First-principles data

- orthorhombic VRuSi (Pnma, no. 62): r²SCAN enthalpy of formation -0.56 eV/atom
- orthorhombic CaAgSCl (Pnma, no. 62): r²SCAN+rVV10 net magnetization 0.00 μB per atom
- hexagonal V$_3$Mo$_2$B$_{12}$ (P6/mmm, no. 191): r²SCAN cell volume per atom 8.0 Å3/atom
- AlNbReO6 (Cmmm), (110) surface: r²SCAN (remark: may be polar) surface energy γ 1.59 J m⁻²
- orthorhombic La$_3$AlS$_6$ (Cmc2$_1$, no. 36): HSE net magnetization 0.00 μB per atom
- YPd5Cd2 (I4/mmm): r²SCAN theoretical electronic band gap 0.00 eV
- Li3GeS (R-3m): HSE theoretical electronic band gap 1.23 eV
- In23MoAs8Te24 (Cm), (001) surface: r²SCAN+rVV10 surface energy γ 0.44 J m⁻²
- hexagonal NaBC (P$\bar{6}$m2, no. 187): the study of doping limits (r²SCAN, against HSE06's band edges) upper limit of the Fermi level under n-type doping, measured down from the CBM 0.43 eV
- λ-Ta$_2$O$_5$: HSE theoretical smallest direct gap 3.77 eV, theoretical band-gap energy (incl. SOC) 3.74 eV, crystallographic density D$_x$ 8.53 g cm⁻³, formation energy with respect to competing phases 22 meV atom⁻¹ [experimental value: Ta2O5 (Amm2): band gap = 4.0 eV (powder, diffuse reflectance); Ta2O5 (α, tetragonal): density = 8.37 g/cm³]
- La2NSeF (P21/m): HSE theoretical smallest direct gap 3.11 eV, theoretical band-gap energy (incl. SOC) 2.84 eV
- hexagonal NdGeC$_6$ (P6/mmm, no. 191): r²SCAN+D4 (remark: 4f levels left out) theoretical electronic band gap 0.00 eV
- (001) orthorhombic Ge$_9$Sb$_2$ surface (Pmma, no. 51): RPBE DFT-RPBE adsorption energy E$_{ads}$ of H -0.20 eV, E$_{ads}$ of OH (RPBE) -0.24 eV, RPBE adsorption energy of H relative to that of OH 0.03 eV
- (10$\bar{1}$0) hexagonal Li$_2$MgNi$_3$O$_8$ surface (P6$_3$mc, no. 186): r²SCAN energy of adsorption E$_{ad}$ of H bound to an anion -2.29 eV
- orthorhombic CsTaMoSe$_2$S$_2$ (Pmm2, no. 25): HSE theoretical electronic band gap 1.33 eV
- rhombohedral ordered Hf$_{0.5}$Zr$_{0.5}$N (R$\bar{3}$m, no. 166): r²SCAN K$_0$ 270 GPa